Computed values

(100)-oriented orthorhombic lead oxide Pb3O4 surface [#55], 6.8 Å slab; HISS; calculated band gap: 3.16 eV; vs measured: bulk Pb3O4 (P42/mbc): band gap 2.1 eV (powder, optical)
Hf3Cu4Si4 [Immm]; DFT (r2SCAN); volume: 14.5 Å³/atom
Ta2V2C3 [C2/m], (001) surface, 5.0 Å film; DFT (r2SCAN); surface energy: 2.42 J/m2
(110)-oriented tetragonal intermetallic Ir5InGa4 surface [#123], 4.2 Å slab; hybrid DFT (HSE06) (remark: doubtful: it includes the strain energy of another functional's geometry); surface energy: 1.85 J/m2
(110)-oriented orthorhombic intermetallic V2Pd3 surface [#63], 8.9 Å slab; DFT (r2SCAN); density of states within about 0.2 eV of the Fermi level: 1.089 states/eV per atom
orthorhombic cesium lithium iron sulfide CsLiFeS2 [#67], arsenic incorporated on the sulfur sublattice, on 1 of 12 sublattice sites; DFT (LDA) (remark: doubtful: it includes the strain energy of another functional's geometry); substitution energy: 2.27 eV
Sb4SeTe5, neutral Te vacancy (site 2 of 3) in a sheet, 20-atom cell; HSE06@PBE (remark: doubtful); electron affinity: 4.21 eV
MgLa14Bi [P4/mmm], neutral La vacancy (site 2 of 5), 32-atom cell; DFT (r2SCAN); density of states within about 0.4 eV of the Fermi level: 1.378 states/eV per atom
orthorhombic niobium titanium silicide NbTi5Si6 [#71], arsenic incorporated on the silicon sublattice (site 1 of 3), on 1 of 12 sublattice sites; SOGGA (remark: doubtful: it includes the strain energy of another functional's geometry); substitution energy: 0.30 eV
orthorhombic neptunium iodide NpI3 [#63]; TM; net magnetic moment: 1.00 μB/atom
PbFCl-type NdSF; DFT (PBEsol); largest spin moment on one atom: 2.872 μB
(11-20)-oriented trigonal Hg2Cd2SSe3 surface [#156], 4.3 Å slab; DFT (r2SCAN); electron affinity: 3.87 eV
tetragonal intermetallic V4Ru4Ir5 [#87]; DFT (PBEsol) (remark: without LO-TO splitting); highest zone-center phonon frequency: 274 cm-1
(101)-oriented tetragonal copper aluminum selenide CuAl2Se4 surface [#121], 9.5 Å slab; hybrid DFT (HSE06) (remark: doubtful: it includes the strain energy of another functional's geometry); surface energy: 0.58 J/m2
trigonal TaSi4C5 [#156], bismuth incorporated on the tantalum sublattice, on 1 of 4 sublattice sites; DFT (r2SCAN); lattice constant a: 3.128 Å; lattice constant c: 13.35 Å; mean distance from the doped site to its 4 nearest neighbours: 2.396 Å; change in volume per atom: 1.770 %
wurtzstannite HgCu2GeS4; DFT (LDA) (remark: doubtful: the gap is so narrow that the bands may be crossed or inverted); calculated band gap: 0.04 eV; vs measured: band gap 1.6 eV (high-temperature orthorhombic)
triclinic ZnCrSF5 [#1], neutral oxygen in an interstitial position, simulation box of 32 atoms; r2SCAN-L; net spin moment of the cell: 12 μB; largest spin moment on one atom: 2.773 μB
trigonal barium magnesium copper antimonide Ba3Mg2Cu2Sb4 [#164], neutral missing barium atom (9-fold site), 44-atom supercell, referenced to the pure elements; r2SCAN+D3(BJ); formation energy: 4.53 eV
monoclinic intermetallic Co2Pt4Ni3 [#12]; HISS; density of states within about 0.2 eV of the Fermi level: 0.274 states/eV per atom; spin polarisation near the Fermi level: -15.50 %; largest spin moment on one atom: 2.387 μB
rhombohedral platinum telluride PtTe [#166], tin incorporated on the platinum sublattice, with 25% tin; optB88-vdW; density of states within about 0.4 eV of the Fermi level: 0.574 states/eV per atom
hexagonal titanium niobium nitride TiNb2N3 [#187], carbon incorporated on the nitrogen sublattice (next to 6 Nb), on 1 of 12 sublattice sites; HSEsol; density of states within about 0.4 eV of the Fermi level: 0.378 states/eV per atom
(010)-oriented monoclinic ZnCu2SiSSe3 surface [#8], 15.4 Å slab; TM; calculated band gap: 1.14 eV
trigonal cadmium mercury zinc sulfide Cd2HgZn3S6 [#156], copper incorporated on the zinc sublattice (site 1 of 3), on 1 of 12 sublattice sites; hybrid DFT (HSE06); calculated widest gap near the Fermi level: 1.770 eV; calculated gap between filled and empty levels: 0.000 eV
monoclinic CrLaOSe2 [#12], tin incorporated on the chromium sublattice (12-fold site), on 1 of 6 sublattice sites; MS-PBEl; density of states within about 0.4 eV of the Fermi level: 0.093 states/eV per atom; spin polarisation near the Fermi level: 9.07 %; net spin moment of the cell: 14.19 μB; largest spin moment on one atom: 3.003 μB
terbium iridium germanide TbIr2Ge2, (100) thin film, around 8 angstroms thick, outermost iridium swapped out for rhodium; DFT (PBEsol); mean distance to the nearest neighbour: 2.540 Å; height between the outermost atoms: 6.630 Å; distance from a replaced site to the nearest atom of the rest of the film: 2.445 Å
hexagonal calcium palladium nickel boride CaPdNi3B [#191]; DFT (PBEsol); density of states within about 0.4 eV of the Fermi level: 0.574 states/eV per atom
rhombohedral Sb2Te3 [R-3m], Lu substituting for Sb, 1 in 14; r2SCAN+D3(BJ); substitution energy: -3.41 eV
trigonal Ti2Hf3Se9Te [#156], tantalum incorporated on the hafnium sublattice (site 1 of 3), on 1 of 9 sublattice sites; rVV10; substitution energy: 1.88 eV
(100)-oriented monoclinic intermetallic Sc3Pd7 surface [#12], 21.1 Å slab; HSE12s; work function: 3.62 eV
Sc6MnGa5 [Immm]; SevenNet-l3i5 (machine-learned potential); bulk modulus: 70 GPa
orthorhombic yttrium copper sulfide YCuS2 [#62], arsenic incorporated on the sulfur sublattice (4-fold site), on 1 of 16 sublattice sites; BEEF-vdW (remark: doubtful: the moment doesn't fit the electron count, so bands are partly filled on this k-mesh); calculated widest gap near the Fermi level: 1.251 eV; calculated gap between filled and empty levels: 0.000 eV
monoclinic Nb4TeS5 [#8]; DFT (PBEsol); density of states within about 0.4 eV of the Fermi level: 0.540 states/eV per atom; energy of mixing from Nb2Te3 and Nb2S3 in the C2/m structure: 70.78 meV/atom